Simulation summary

Task: estimate the HSE06 result for MoPtAl$_2$ in P4/mmm (-3% (001) biaxial strain, out-of-plane dimension fixed).
Answer: density of states N(E) averaged over approximately E$_F$ ± 0.2 eV 0.370 states/eV per atom, average electron speed at the Fermi level 3.681 10⁵ m/s, E$_{strain}$ 43.61 meV/atom and average in-plane stress (tensile positive) -16.98 GPa

Task: estimate the PBEsol result for Nb2Ni3Co in R-3m (remark: without LO-TO splitting).
Answer: highest-frequency Γ mode without LO–TO splitting 397 cm-1

Q: What does SOGGA11 give for MgScCuSn in F-43m (remark: without LO-TO splitting)?
A: The highest-frequency Γ mode without LO–TO splitting is 199 cm-1.

Q: What does BLYP give for wurtzite magnesium selenide in P6$_3$mc (-4.5% (10-10) biaxial strain, out-of-plane dimension fixed) (remark: without LO-TO splitting)?
A: The highest-frequency Γ mode without LO–TO splitting is 312 cm-1.

Task: estimate the rVV10 result for Ta$_2$Co in I4/mcm.
Answer: volume 16 Å³/atom
Experimentally, it has a volume of 15.49 Å³/atom (diffraction).

Task: estimate the r²SCAN result for HfAuZn$_2$ in F-43m.
Answer: volume 17 Å³/atom

Q: What does BEEF-vdW give for alpha-aluminum?
A: The volume is 16 Å³/atom.
Experimentally, it has a volume of 16.41 Å³/atom (diffraction).

Task: estimate the PET-MAD-S 1.6 (machine-learned potential) result for Zn$_7$S$_2$Te$_5$ in R3m (remark: without LO-TO splitting).
Answer: highest-frequency Γ mode without LO–TO splitting 313 cm-1

Q: What does r²SCAN give for ZnInAl in P4/nmm?
A: The density of states N(E) averaged over approximately E$_F$ ± 0.2 eV is 0.342 states/eV per atom, the Hill shear modulus is 18.62 GPa, the Young's modulus E in the Hill approximation is 50.80 GPa, the second-order elastic constant C$_{11}$ is 87.34 GPa, the second-order elastic constant C$_{12}$ is 37.53 GPa and the second-order elastic constant C$_{13}$ is 54.75 GPa.

Task: estimate the rVV10 result for C$_2$I$_4$S$_2$ in P2$_1$/c (remark: without LO-TO splitting).
Answer: highest-frequency Γ mode without LO–TO splitting 731 cm-1

Q: What does PBEsol give for Al$_{2}$GaInN$_{4}$ in R-3m (+2% (0001) biaxial strain, out-of-plane dimension fixed)?
A: The calculated energy gap is 1.7 eV.

Task: estimate the r²SCAN result for K$_6$O$_2$Se in P-31m.
Answer: softest optical mode frequency at q = 0 (negative if unstable) 22.72 cm-1

Task: estimate the PBEsol result for BaCaPbBi in Pmmm.
Answer: E$_f$ -0.7 eV atom⁻¹

Task: estimate the vdW-DF2 result for Ca$_2$PbI$_6$ in C2/m.
Answer: calculated energy gap 2.9 eV

Q: What does r²SCAN give for SrMg$_3$O$_4$ in Cmmm?
A: The Debye temperature derived from elastic moduli is 666.0 K.

Task: estimate the HSE06 result for RbTl2CO3F in P21/m.
Answer: E$_f$ -1.5 eV atom⁻¹

Task: estimate the PET-OMat-S (machine-learned potential) result for iron palladium in I4$_1$/amd.
Answer: E$_f$ 0.0 eV atom⁻¹

Task: estimate the PET-OMAD-S (machine-learned potential) result for MoRhPt in I4mm.
Answer: Hill shear modulus 123.7 GPa, Young's modulus E in the Hill approximation 320.5 GPa, second-order elastic constant C$_{11}$ 461.2 GPa, second-order elastic constant C$_{12}$ 110.7 GPa, second-order elastic constant C$_{13}$ 199.1 GPa and second-order elastic constant C$_{33}$ 417.4 GPa

Task: estimate the r²SCAN result for MoCuAl$_4$ in I4/mmm.
Answer: phonon contribution to the basal-plane electrical resistivity at room temperature 10.99 micro-ohm cm, phonon-limited resistivity along the c axis at room temperature 10.24 micro-ohm cm, total EPC strength λ 0.174 and electron mean free path at room temperature 24.19 nm

Q: What does PET-OMAD-S (machine-learned potential) give for barium yttrium oxide in Fd-3m (+1.5% isotropic strain within the (110) plane)?
A: The volume is 18 Å³/atom.

Q: What does SevenNet-l3i5 (machine-learned potential) give for BaZn$_4$Ge$_2$Si in P4/mmm?
A: The Hill shear modulus is 17.56 GPa, the Young's modulus E in the Hill approximation is 47.28 GPa, the second-order elastic constant C$_{11}$ is 72.91 GPa, the second-order elastic constant C$_{12}$ is 38.09 GPa, the second-order elastic constant C$_{13}$ is 42.57 GPa and the second-order elastic constant C$_{33}$ is 68.56 GPa.

Task: estimate the PBEsol result for GaGe$_5$ in P-6m2 (remark: without LO-TO splitting).
Answer: highest-frequency Γ mode without LO–TO splitting 141 cm-1

Task: estimate the PET-MAD-S 1.6 (machine-learned potential) result for FrHO in Cmc2$_1$.
Answer: volume 20 Å³/atom

Q: What does HSE06 give for CuAgZnSiS$_4$ in I-4?
A: The calculated minimum direct energy gap is 2.407 eV and the hole effective mass m$_h$* harmonically averaged over directions is 0.558 m_e.

Q: What does HSE06 give for CaTl2I4 in C2/m (-1.2% uniaxial strain along [010])?
A: The calculated energy gap is 3.1 eV.

Task: estimate the rev-vdW-DF2 result for Rb2PdAs2 in Cmcm.
Answer: calculated energy gap 0.6 eV

Task: estimate the r2SCAN-L result for VPt in P4/mmm (-2% uniaxial strain along [001]).
Answer: density of states N(E) averaged over approximately E$_F$ ± 0.2 eV 0.773 states/eV per atom, average electron speed at the Fermi level 4.052 10⁵ m/s, E$_{strain}$ 6.604 meV/atom and uniaxial stress (tension positive) -6.776 GPa

Q: What does mBEEF give for La$_2$RuPd in P4/mmm?
A: The density of states N(E) averaged over approximately E$_F$ ± 0.2 eV is 0.290 states/eV per atom.

Q: What does PBEsol give for MgHfO3 in R32?
A: The E$_f$ is -3.2 eV atom⁻¹.

Q: What does MACE-MPA-0 (machine-learned potential) give for LiFeF$_4$ in Cmmm (-0.8% [100] uniaxial strain) (remark: doubtful: it relaxed to a cell whose proportions differ from the given one's by over 8%)?
A: The volume is 12 Å³/atom.

Q: What does PBEsol give for KNa3O2 in P-4m2?
A: The second-order elastic constant C$_{11}$ is 67.48 GPa, the second-order elastic constant C$_{12}$ is 41.60 GPa, the second-order elastic constant C$_{13}$ is 17.05 GPa, the second-order elastic constant C$_{33}$ is 92.46 GPa and the second-order elastic constant C$_{44}$ is -3.33 GPa.

Task: estimate the PBEsol result for La$_2$Sc$_3$P$_4$As in Imm2 (+2.4% (010) biaxial strain, out-of-plane dimension fixed).
Answer: softest optical mode frequency at q = 0 (negative if unstable) 61.53 cm-1